DFT results

Within r2SCAN, V2Cs4O7 (No. 194) is found to have a net magnetization of 0.0 μB/atom.
A sheet of SnBiSbSe4 was studied in PBE+D3(BJ) (remark: doubtful), where its IP equals 5.4 eV.
rocksaline MoMgN2 was studied in PET-OMat-S (machine-learned potential), where its V/N equals 10 Å3/atom. When it is measured, the volume is 9.68 Å³/atom (298 K, diffraction).
Within PBE, Mo2Co (No. 69) is found to have a computed E_gap of 0.0 eV.
CdZnSSe (P3m1) was studied in LDA, where its V/N equals 23 Å3/atom.
Cd3Hg2S4Se (No. 160) (fixed Hg2Zn3S4Se cell) was studied in WC (remark: doubtful: the gap is so narrow that the bands may be crossed or inverted), where its computed direct band gap equals 0.100 eV.
SnGe2 (No. 156) was studied in PBEsol, where its V/N equals 27 Å3/atom.
Hg2SnF6 (P-31m) was studied in SevenNet-0 (machine-learned potential), where its lowest optical phonon frequency at Γ (imaginary shown as negative) equals -72.76 cm^-1.
Within mBJ, Sn2GeSiO8 (No. 12) is found to have a m_e* of 0.28 m0.
Within PBEsol, TiHf3N4 (No. 221) (+2% isotropic strain within the (111) plane) is found to have a V/N of 11 Å3/atom.
Within rev-vdW-DF2, ZrSi3C4 (Pm) (at 3 GPa) is found to have an electronic DOS in a window of about ±0.2 eV centered on the Fermi energy of 0.241 states/eV per atom.
Within PBE, Co20FeRe2B6 (No. 225) is found to have a formation energy per atom of -0.2 eV atom⁻¹.
Within PBE, CrInNa2O4 (No. 12) (+0.75% isotropic strain within the (001) plane) is found to have a V/N of 12 Å3/atom.
Within PBE+D3(BJ), W4S3Se5 (No. 156) (+2% isotropic strain within the (0001) plane) is found to have a V/N of 20 Å3/atom.
Within rSCAN, LaYSc2O6 (I-42m) is found to have a computed direct band gap of 3.753 eV.
PdPtFe6 (No. 123) was studied in EAM (force field), where its incompressibility equals 148 GPa.
Within r2SCAN, Mg2Na2CS (No. 99) (-0.75% isotropic strain within the (001) plane) (remark: doubtful) is found to have a directionally averaged hole effective mass (harmonic mean) of 1.135 m0.
KBr (No. 221) (at a pressure of 8 GPa) was studied in LDA (remark: without LO-TO splitting), where its highest Γ-point phonon frequency equals 173 cm^-1. As measured, KBr (Fm-3m) has a highest zone-centre phonon of 115 cm⁻¹ (film, far-infrared transmission).
Within GFN1-xTB (tight binding), V4CN3 (No. 221) is found to have a longitudinal acoustic velocity (polycrystalline average) of 6.872 km/s, a v_t (polycrystal) of 3.706 km/s and a Debye temperature Θ_D from the average sound velocity of 605.2 K.
Within PBE, Zr2SrBaS6 (No. 187) (at a pressure of 0.5 GPa) is found to have a V/N of 25 Å3/atom.
Within PET-OMAD-S (machine-learned potential), HfSiGe2 (No. 115) is found to have an elastic stiffness c11 of 77.89 GPa, an elastic stiffness c12 of 38.30 GPa, an elastic stiffness c13 of 75.46 GPa, an elastic stiffness c33 of 131.2 GPa and an elastic stiffness c44 of -22.78 GPa.
CoRhAs (No. 62) (+3.6% axial strain in the [010] direction) was studied in PBE, where its net magnetization equals 0.1 μB/atom.
Within LDA, Mo2ZrHfSi2 (No. 26) (remark: doubtful: it includes the strain energy of another functional's geometry) is found to have a formation energy per atom of -0.7 eV atom⁻¹.
Within rev-vdW-DF2, Ga2NP (P-6m2) (remark: doubtful) is found to have an electronic DOS in a window of about ±0.2 eV centered on the Fermi energy of 0.065 states/eV per atom.